Simulation summary

Ag1 In5 (space group #65)
functional: PET-OMat-S (machine-learned potential)
remark: doubtful: it relaxed to a cell whose proportions differ from the given one's by over 8%
formation energy: 0.02 eV per atom

Ir2 Si1 (space group #225)
functional: vdW-DF-cx
formation energy: -0.39 eV per atom

Al1 O2 Tl1 (space group #46)
functional: r²SCANh
calculated VBM–CBM gap: 3.73 eV

magnesium indium sulfide (space group #166)
functional: HSE06+D3
C33: 32.68 GPa
C44: 8.80 GPa
Hill-averaged Poisson ratio: 0.270

Fe2 Mn1 Sn1 (space group #123), in the unit cell of MnFe2Al
functional: PBEsol
remark: doubtful
net magnetization: 0.22 μB/atom
lab value: unstrained Fe2 Mn1 Sn1 (P63/mmc): saturation moment per atom 1.468 μB (polycrystal, 10 K)

C5H12N2S (space group #14), at a pressure of 1 GPa
functional: MS0
remark: doubtful
average electron effective mass: 3.64 mₑ

Co1 Ni1 (space group #12)
functional: optB86b-vdW
DOS within ~0.2 eV of EF: 1.101 states/eV per atom
Fermi velocity averaged over the Fermi surface: 2.680 10⁵ m/s
spin polarisation of the electronic states near the Fermi level: -72.52 %
highest spin moment of any atom: 1.652 μ_B
energy per atom referenced to the P4/nmm structure: 9.53 meV per atom
lab value: Co1 Ni1 (Fm-3m): ordered moment 1.8 μB (for Co, neutron diffraction)

C14H8Te2 (space group P21/c)
functional: r²SCAN+D4
calculated VBM–CBM gap: 2.09 eV

Gd1 Rb1 S1 Se1 (space group #10), in the unit cell of CsGdSeS
functional: HSE06
net magnetization: 1.75 μB/atom

Ag2 Fe1 S4 Tl1 (space group #82)
functional: r²SCAN
DOS within ~0.2 eV of EF: 0.159 states/eV per atom
spin polarisation of the electronic states near the Fermi level: 9.14 %
highest spin moment of any atom: 3.657 μ_B

holmium polonide (space group #139), +1% biaxial strain parallel to (001)
functional: HSE03
remark: doubtful: the cells may be in different spin or electronic states, so their differences needn't come from the stated change
DOS within ~0.4 eV of EF: 1.044 states/eV per atom
highest spin moment of any atom: 3.101 μ_B

Gd3In3Si (space group Imm2)
functional: r²SCAN
remark: doubtful: the average over energy may be far from the value at the Fermi level itself, and can even change the other way
DOS within ~0.2 eV of EF: 0.473 states/eV per atom